First-principles data

[r²SCAN] nickel silicide (Ni2Si) (Pmmn): a-axis lattice constant = 2.705 Å, b-axis lattice constant = 3.749 Å, cell length c = 6.378 Å, theoretical density = 7.469 g/cm³, average nearest-neighbour interatomic distance = 2.266 Å, shortest interatomic distance d_min = 2.254 Å [measured: Ni2Si (Pnma): density = 7.4 g/cm³ (300 K)]
[GGA-PBEsol] intermetallic TaNb2, film with its surfaces parallel to the (001) planes, about 10 Å thick: a-axis lattice constant = 3.271 Å, average nearest-neighbour interatomic distance = 2.774 Å, thickness excluding van der Waals radii = 7.930 Å
[HSE] gallium aluminum oxide (GaAlO3) (Cm), substitutional Hg on the Ga site (Hg_Ga) (site 2 of 3), 1 in 9: a-axis lattice constant = 16.01 Å, b-axis lattice constant = 3.102 Å, cell length c = 6.152 Å, average bond length at the dopant site (6 nearest neighbors) = 2.244 Å, relative change in volume per atom = 1.899 %
[r²SCAN] TiW2NbO8 (Pmmm): a-axis lattice constant = 2.827 Å, b-axis lattice constant = 6.857 Å, cell length c = 6.919 Å
[r²SCAN] hafnium tantalum niobium carbide (HfTa2Nb2C5) (R-3m): a-axis lattice constant = 3.187 Å, cell length c = 38.93 Å
[r²SCAN] Y5TiN6 (C2/m), P substituting for N (site 1 of 2), 1 in 18: a-axis lattice constant = 5.910 Å, b-axis lattice constant = 10.29 Å, cell length c = 5.927 Å, average bond length at the dopant site (6 nearest neighbors) = 2.581 Å, relative change in volume per atom = 4.271 %
[HSE] CaYO2Cl (C2/m), substitutional Br on the Cl site (Br_Cl), 1 in 6: a-axis lattice constant = 12.12 Å, b-axis lattice constant = 3.982 Å, cell length c = 8.014 Å, mean nearest-neighbor distance d_NN of the dopant site = 2.861 Å, relative change in volume per atom = 0.839 %
[r²SCAN] Hf3Si3N8 (C2): a-axis lattice constant = 9.279 Å, b-axis lattice constant = 7.335 Å, cell length c = 6.596 Å
[r²SCAN] Ba2GeBi2 (C2/m), Rb substituting for Ba (10-fold site), 1 in 12: a-axis lattice constant = 13.20 Å, b-axis lattice constant = 4.508 Å, cell length c = 13.57 Å, average bond length at the dopant site (10 nearest neighbors) = 3.843 Å, relative change in volume per atom = 0.399 %
[r²SCAN] Pd2TeSe6 (P-31m): a-axis lattice constant = 6.650 Å, cell length c = 5.179 Å, theoretical density = 6.816 g/cm³, average nearest-neighbour interatomic distance = 2.591 Å, shortest interatomic distance d_min = 2.567 Å
[r²SCAN] intermetallic MgTiGa2 (P4/mmm): a-axis lattice constant = 4.077 Å, cell length c = 3.891 Å
[r²SCAN] lanthanum tin telluride (La5SnTe4) (I4/m): a-axis lattice constant = 10.32 Å, cell length c = 6.514 Å
[r²SCAN] Mg2PtPd (Cmmm): a-axis lattice constant = 6.044 Å, b-axis lattice constant = 6.839 Å, cell length c = 3.005 Å
[r²SCAN] intermetallic SrAuAg (P-6m2): a-axis lattice constant = 4.762 Å, cell length c = 3.951 Å, theoretical density = 8.398 g/cm³, average nearest-neighbour interatomic distance = 2.962 Å, shortest interatomic distance d_min = 2.749 Å
[GGA-PBEsol] NiO2F (C222_1): a-axis lattice constant = 5.231 Å, b-axis lattice constant = 6.115 Å, cell length c = 4.681 Å, theoretical density = 4.865 g/cm³, average nearest-neighbour interatomic distance = 1.596 Å, shortest interatomic distance d_min = 1.320 Å
[r²SCAN] L12 AuCu3, substitutional Pd on the Au site (Pd_Au), 1 in 8: a-axis lattice constant = 3.727 Å, average bond length at the dopant site (12 nearest neighbors) = 2.613 Å, relative change in volume per atom = -0.771 %
[r²SCAN] Sr4MnSnO8 (P4/mmm), Se substituting for O (next to 1 Sn), 1 in 16 (remark: not the ground state): a-axis lattice constant = 3.960 Å, cell length c = 13.31 Å, mean nearest-neighbor distance d_NN of the dopant site = 2.772 Å, relative change in volume per atom = 7.375 %
[r²SCAN] scandium aluminum nitride (ScAl2N3) (Cm), substitutional C on the N site (C_N) (site 2 of 6), 8.33% C: a-axis lattice constant = 11.72 Å, b-axis lattice constant = 3.268 Å, cell length c = 7.595 Å, average bond length at the dopant site (4 nearest neighbors) = 2.040 Å, relative change in volume per atom = 1.327 %
[r²SCAN] Chevrel phase CaMo6S8, substitutional I on the S site (I_S) (next to 1 Ca and 3 Mo), 12.5% I: a-axis lattice constant = 9.300 Å, cell length c = 11.82 Å, average bond length at the dopant site (4 nearest neighbors) = 2.788 Å, relative change in volume per atom = 5.110 %
[r²SCAN] Ta4GaAlC2 (P-6m2), B substituting for C, 1 in 8: a-axis lattice constant = 3.095 Å, cell length c = 13.78 Å, average bond length at the dopant site (6 nearest neighbors) = 2.198 Å, relative change in volume per atom = 0.472 %
[GGA-PBEsol] indium gallium aluminum phosphide (In2GaAl4P7) (Cm): a-axis lattice constant = 17.16 Å, b-axis lattice constant = 3.942 Å, cell length c = 9.665 Å
[r²SCAN] Ga3Al3P5As (P2), substitutional Zn on the Al site (Zn_Al) (next to 1 As and 3 P), 1 in 6: a-axis lattice constant = 5.464 Å, b-axis lattice constant = 5.480 Å, cell length c = 8.742 Å, average bond length at the dopant site (4 nearest neighbors) = 2.383 Å, relative change in volume per atom = -0.286 %
[GGA-PBEsol] europium copper antimonide (EuCuSb) (P6_3/mmc): a-axis lattice constant = 4.424 Å, cell length c = 8.211 Å [measured: a = 4.513, c = 8.546 Å (hexagonal ABC-type layered, single crystal, 300 K, single-crystal X-ray diffraction)]
[GGA-PBEsol] Co3AgCu (Pm), Au substituting for Cu (site 2 of 2), 1 in 8: a-axis lattice constant = 2.565 Å, b-axis lattice constant = 4.178 Å, cell length c = 11.35 Å, average bond length at the dopant site (12 nearest neighbors) = 2.589 Å, relative change in volume per atom = 1.305 %